Calculated properties

1. zinc blende ruthenium monocarbide: HSE06 calculated band gap 1.3 eV
2. Ag2MgSnTe4 in I-4: r²SCAN density 5.37 g/cm³, energy above competing phases -2 meV/atom, cohesive energy 2.86 eV/atom
3. Sc$_4$MgTe$_4$Se in No. 160: r2SCAN+rVV10 shear modulus 37 GPa, Young's modulus 95 GPa
4. oxygen difluoride (OF$_2$) in No. 41, (010) surface: r2SCAN+rVV10 surface energy 0.1 J/m²
5. Cu3InTe2I2 in P-4m2: r²SCAN net magnetic moment 0.0 μB per atom
6. MoSc$_3$N$_4$ in No. 13: Meep, on r2SCAN with the gap of HSE06 wire-grid extinction ratio at 365 nm 21.3 dB, wire-grid transmittance at 365 nm 65 %
7. NbInO$_3$ in No. 160: r²SCAN net magnetic moment 0.0 μB per atom
8. Ir$_4$BaSi$_4$ in No. 87: Meep, on r2SCAN contrast of the mask's dense lines 97.6 %, mask's difference in best focus between two pitches 5.7 nm
9. Hf15SiO32 in I-4, no spin: r²SCAN calculated band gap 5.1 eV
10. Li$_2$ZnAl$_2$C$_5$N$_{10}$ in No. 21: B3LYP (remark: without LO-TO splitting) highest zone-center phonon frequency 2312 cm⁻¹
11. Bi$_3$Sr$_4$ in No. 220, (310) surface: r2SCAN+rVV10 surface energy 0.6 J/m²
12. Mn$_3$Te in No. 2, double counting: fixed, bands: r2scan, kelvin: 600: r2SCAN+DMFT at 600 K with a fixed double counting, paramagnetic, with an assumed rate for phonons resistivity at 600 K by DMFT 282 μΩ cm, paramagnet's Seebeck coefficient at 600 K by DMFT -6 μV/K
13. TiMnBi$_2$O$_6$ in No. 7: r2SCAN+U formation energy -2.1 eV per atom
14. InSbSiO$_6$ in No. 149: HSE06 net magnetic moment 0.0 μB per atom
15. gallium mononitride (GaN) in No. 129: r2SCAN+rVV10, without spin-orbit coupling, over all directions mean electron effective mass 0.34 electron masses [experiment: GaN (P63mc): electron mass 0.22 m_e (300 K, experimental literature value)]
16. GaZn$_2$AgTe$_4$ in No. 121: r²SCAN bulk modulus 48 GPa
17. LiCaPbInSe4 in Imma: r²SCAN shear modulus 28 GPa, Young's modulus 72 GPa
18. ZrAl$_3$ZnN$_5$ in No. 160, gap: HSE06, wavelength: 589, thickness: 500: r2SCAN with independent particles and HSE06's gap, at 589 nm refractive index at 589 nm, if that lies below the direct gap 2.40, birefringence at 589 nm, if that lies below the direct gap 0.038
19. IrTaO4 in I41md: r2SCANh electronic permittivity 6.73, lowest optical vibration at Γ 116 cm⁻¹, highest vibration at Γ, with the longitudinal shift 860 cm⁻¹
20. K2GaAlSe4 in C2/c: r²SCAN formation energy -1.2 eV per atom
21. Cs$_3$H$_2$I in No. 164: r2SCAN+rVV10 density 3.76 g/cm³, energy above competing phases 45 meV/atom, cohesive energy 2.16 eV/atom
22. johannsenite (MnCaSi$_2$O$_6$): r2SCAN+U (remark: without LO-TO splitting) highest zone-center phonon frequency 1056 cm⁻¹
23. MgZnAl2Sb2Te2 in Pm: r²SCAN net magnetic moment 0.0 μB per atom
24. RuMo$_5$ in No. 164: r2SCAN+rVV10 net magnetic moment 0.0 μB per atom